CoCuAl2 (Fm-3m) was studied in DFT (PBEsol), where its elastic constant C44 equals 120.3 GPa, its Poisson's ratio (Hill average) equals 0.310, its longitudinal speed of sound in a polycrystal equals 6.472 km/s, its transverse speed of sound in a polycrystal equals 3.394 km/s and its elastic Debye temperature equals 493.1 K.
Within r2SCAN+rVV10, oxygen incorporated on the carbon sublattice in V4Au2CN (No. 164) (substitution level 1/4) is found to have a density of states within about 0.4 eV of the Fermi level of 0.655 states/eV per atom.
TiPt2Al (No. 123) was studied in optB88-vdW, where its density of states within about 0.4 eV of the Fermi level equals 0.711 states/eV per atom.
Within DFT (PBEsol), Mn3B4 (No. 12) is found to have a density of states within about 0.4 eV of the Fermi level of 0.616 states/eV per atom, a spin polarisation near the Fermi level of 14.18 % and a largest spin moment on one atom of 1.587 μB. Measurements on Mn3B4 (Immm) find an ordered moment of 2.92 μB (for Mn, the larger of two Mn sites' saturated moments, by neutron diffraction).
A neutral native gallium interstitial in SrAg2GaSn (No. 44) (supercell of 25 atoms) was studied in r2SCAN+SOC, where its density of states within about 0.4 eV of the Fermi level equals 0.331 states/eV per atom.
Within r2SCAN+D3(BJ), Cd2ZnS2Te(11-20) surface (No. 156) (8.3 Å slab) is found to have a calculated band gap of 1.77 eV.
A neutral vacant vanadium site in NiV2F12 (No. 2) (supercell of 45 atoms) was studied in r2SCAN+rVV10, where its largest spin moment on one atom equals 2.060 μB.
Within hybrid DFT (HSE06), LiAlSe2 (I-42d) is found to have an energy of formation of -1.24 eV/atom.
Within HISS+SOC, CsRbF4 (No. 65) is found to have a density of states within about 0.4 eV of the Fermi level of 0.556 states/eV per atom and an energy of mixing from CsF2 and RbF2 in the I4/mmm structure of 6.088 meV/atom.
Within hybrid DFT (HSE06), In4GaAs5 (No. 119) is found to have a calculated smallest direct gap of 0.426 eV. As measured, Ga0.2In0.8As (alloy, F-43m) has a band gap of 0.51 eV (film, 300 K, direct, epitaxial single crystal on (100) GaAs, n = 1e17 to 1e18 cm-3, electroreflectance).
Within hybrid DFT (HSE06), a neutral native oxygen interstitial in Sc8C3Se3O (No. 166) (supercell of 30 atoms) is found to have a density of states within about 0.4 eV of the Fermi level of 0.252 states/eV per atom.
Within mBEEF, MoCoGa (F-43m) (remark: doubtful: it includes the strain energy of another functional's geometry) is found to have an energy of formation of -0.15 eV/atom.
Aluminum incorporated on the silicon sublattice in CaMoSiO5 (No. 15) (substitution level 1/4) was studied in hybrid DFT (HSE06), where its net spin moment of the cell equals 7 μB.
Within DFT (PBEsol), YNpSb2 (No. 123) (remark: without LO-TO splitting) is found to have a top optical phonon of 177 cm-1.
Within HSE12s, a (10-10) film of Sc3Ga (about 11 Å thick) is found to have a density of states within about 0.2 eV of the Fermi level of 1.057 states/eV per atom.
laitakarite (Bi4Se3) (No. 166) was studied in SCAN0 (remark: doubtful), where its calculated widest gap near the Fermi level equals 0.673 eV and its calculated gap between filled and empty levels equals 0.673 eV.
Lead incorporated on the antimony sublattice in Ni3Sb (No. 223) (substitution level 1/8) was studied in AM05, where its density of states within about 0.4 eV of the Fermi level equals 1.249 states/eV per atom.
Within r2SCAN+D3(BJ), a neutral boron antisite on the sulfur site (site 3 of 6) in Ag9BS6 (No. 1) (32-atom supercell, referenced to the pure elements) is found to have a defect formation energy of 3.10 eV.
Gallium incorporated on the germanium sublattice in tetragonal Cu2CdGeSe4 (substitution level 1/4) was studied in PET-MAD-S 1.6 (machine-learned potential), where its substitution energy equals -1.02 eV.
A neutral vacant oxygen site in Ba3In2O4S2 (No. 139) (supercell of 33 atoms) was studied in DFT (LDA), where its calculated widest gap near the Fermi level equals 0.241 eV and its calculated gap between filled and empty levels equals 0.241 eV.
Within DFT (r2SCAN), Nb2CoNi3 (P63/mmc) is found to have a lattice constant a of 4.757 Å and a lattice constant c of 7.820 Å.
Within HISS+SOC, MgHg3S3Se(11-20) surface (No. 160) (8.3 Å slab) is found to have an electron affinity of 4.28 eV.
Cd4Hg3ZnS8 (No. 6) was studied in vdW-DF-cx (remark: doubtful: it includes the strain energy of another functional's geometry), where its energy of formation equals -0.60 eV/atom.
LaPt3Sb (No. 107) was studied in DFT (PBEsol), where its lowest optical phonon at the zone centre (negative if imaginary) equals 72.88 cm⁻¹.
ZrTiGe (Ima2) was studied in DFT (PBEsol), where its calculated band gap equals 0.00 eV.
Tantalum incorporated on the niobium sublattice (6-fold site) in Nb3Si2 (No. 127) (substitution level 1/18) was studied in DFT (r2SCAN), where its lattice constant a equals 6.726 Å, its lattice constant c equals 3.509 Å, its mean distance from the doped site to its 6 nearest neighbours equals 2.655 Å and its change in volume per atom equals -0.084 %.
Within DFT (r2SCAN), ScFeSi(100) surface (No. 129) (7.8 Å slab) (remark: doubtful) is found to have a surface energy of 1.88 J/m2.
A neutral vacant lithium site in KNaLi2S2 (No. 99) (supercell of 24 atoms) was studied in r2SCAN+D4, where its net spin moment of the cell equals 1 μB and its largest spin moment on one atom equals 0.218 μB.
CaMgCo3O8 (No. 8) was studied in DFT (r2SCAN), where its largest spin moment on one atom equals 0.736 μB and its energy of mixing from Ca2Co3O8 and Mg2Co3O8 in the C2/m structure equals 21.96 meV/atom.
RhSn2(110) surface (No. 225) (11.2 Å slab) was studied in hybrid DFT (HSE06) (remark: doubtful: it includes the strain energy of another functional's geometry), where its surface energy equals 0.99 J/m2.
Within PBEsol+DMFT, RuNi5(010) surface (No. 59) (3.7 Å slab) is found to have a largest lasting moment of a d shell in the paramagnet of 0.441 μB, a largest instantaneous moment of a d shell of 1.594 μB and a mass enhancement of the quasiparticles of 2.495.
The (0001) surface of CrRh2 (P63/mmc) (12.7 Å film) was studied in SCAN+rVV10 (remark: doubtful: it includes the strain energy of another functional's geometry), where its surface energy equals 1.79 J/m2.